Calculated properties

## LiSc2NbN4 [Fmm2]
HSE06 results
calculated largest gap near E<sub>F</sub>: 1.650 eV
calculated E<sub>LUMO</sub> − E<sub>HOMO</sub>: 1.650 eV

## MgLa<sub>2</sub>Sn<sub>9</sub> [P4/mmm], neutral v<sub>Sn</sub> (site 2 of 4), 24-atom supercell, referenced to the pure elements
HSE06 results
remark: doubtful: it includes the strain energy of another functional's geometry
defect formation enthalpy ΔH<sub>f</sub>: 0.95 eV

## Ca2SiTe3Se [Amm2]
PET-OMat-S (machine-learned potential) results
formation energy: -0.85 eV/atom

## Mg<sub>4</sub>NbPd<sub>5</sub> [P4/mmm]
PET-MAD-S 1.6 (machine-learned potential) results
Voigt–Reuss–Hill shear modulus: 40.66 GPa
aggregate Young's modulus Y (VRH): 107.8 GPa
elastic constant C<sub>11</sub>: 141.9 GPa
elastic constant C<sub>12</sub>: 77.76 GPa
elastic constant C<sub>13</sub>: 92.00 GPa
elastic constant C<sub>33</sub>: 122.1 GPa

## Sr<sub>2</sub>Ag<sub>3</sub>Zn<sub>4</sub>Sn [C222], Ga<sub>Zn</sub> (site 1 of 3), substituted fraction x = 1/12
SG4 results
density of states within about 0.4 eV of the Fermi energy: 0.449 states/eV per atom

## (1 0 0) CaLa<sub>5</sub>Au<sub>6</sub> surface [Immm], d<sub>slab</sub> = 7.9 Å
MS1 results
density of states within about 0.2 eV of the Fermi energy: 0.748 states/eV per atom

## ZrNb<sub>7</sub>Ni [Imm2]
PBEsol results
cell volume per atom: 17.2 Å3/atom

## Ta5W3 [P4/mmm], (110) surface, 6.8 Å film
EAM (force field) results
surface energy: 2.13 J/m^2

## Ta2PTe7I2 [P1], close pair
HSE06+D3(BJ) results
calculated largest gap near E<sub>F</sub>: 0.619 eV
calculated E<sub>LUMO</sub> − E<sub>HOMO</sub>: 0.619 eV

## Ge6Si5C [Pm]
HSE06 results
density of states within about 0.4 eV of the Fermi energy: 0.028 states/eV per atom

## Ca2Zn6Si3 [P31m], neutral Ca-on-Zn antisite (7-fold site), 33-atom cell
r2SCAN results
average outward breathing displacement of the defect's nearest neighbours: 0.143 Å
largest host-atom relaxation distance: 0.247 Å

## CdZn<sub>3</sub>O<sub>4</sub> [P2<sub>1</sub>], neutral Cd<sub>i</sub>, calculated in a cell of 32 atoms
HSE06 results
remark: doubtful
calculated largest gap near E<sub>F</sub>: 1.026 eV
measured: CdZn3O4 (alloy, P63mc): band gap = 2.46 eV (film, near-band-edge luminescence)